## trigonal ordered ZnSe0.5Te0.5 (P3m1, no. 156)
DFT-LDA results
calculated direct band gap: 0.238 eV
measured: ZnSe0.5Te0.5 (alloy, F-43m): band gap 2.3 eV

## wurtzite boron arsenide
PBE0@PBE results
calculated direct band gap: 3.675 eV
measured: BAs (F-43m): smallest direct gap 4.12 eV (298 K, ellipsometry)

## 3R-gallium selenide
PBE0@PBE results
remark: doubtful: the step to a band edge, which was taken from another method's bands, may not hold here
calculated direct band gap: 1.947 eV
measured: band gap 2.0 eV

## orthorhombic indium(I) chloride (Cmcm, no. 63), uniaxial strain ε = -1.2% along [010]
HSE06@PBE results
calculated direct band gap: 1.523 eV

## Ba2TiSnO6 (P4/mmm), +2.4% uniaxial strain along [001]
HSEsol results
remark: doubtful: the step to a band edge, which was taken from another method's bands, may not hold here
calculated direct band gap: 4.202 eV

## monoclinic Cs2SnSe3 (C2/m, no. 12)
MS2 results
calculated direct band gap: 2.317 eV

## Al6Se5S, sheet
PBE0@PBE results
calculated direct band gap: 3.454 eV

## rhombohedral ordered Hf0.5Zr0.5O2 (R-3m, no. 166)
r2SCAN meta-GGA results
calculated direct band gap: 4.197 eV

## NaLiV2O6 (C2/c), -1% biaxial strain in the (001) plane
DFT (PBE) results
calculated direct band gap: 3.170 eV

## monoclinic TaNb2PO10 (Pm, no. 6), using the TaNb2VO10 cell parameters
vdW-DF-C09 results
calculated direct band gap: 1.160 eV

## HgCl (I4/mmm), -1% biaxial strain in the (100) plane
HSE06@PBE results
calculated direct band gap: 3.970 eV

## IrNbS4, freestanding sheet, using the TaNbS4 cell parameters
HSE06 hybrid DFT results
calculated direct band gap: 0.975 eV